r2SCAN+U run on Ba₂Fe₆O₁₁ (C2/m) finished: maximum local moment m_max = 4.00 μB, spontaneous magnetization = 0.00 T, energy gain of the FM state over the most stable alternative spin configuration = -173 meV per magnetic atom
r2SCAN+rVV10 run on RhSbSe (P2₁3) finished: average volume per atom = 19.9 A^3/atom
r2SCAN run on Ni2In-type FeNiGe finished: density ρ = 8.54 g/cm3, energy above the lowest-energy combination of other phases = 50 meV atom⁻¹, cohesive energy (E_coh) = 4.53 eV/atom, DOS at EF = 0.47 per eV per atom
r2SCAN run on Zr₂Ni₂Sn (P4/mbm) finished: average volume per atom = 17.1 A^3/atom; vs experiment: volume 17.05 Å³/atom (diffraction)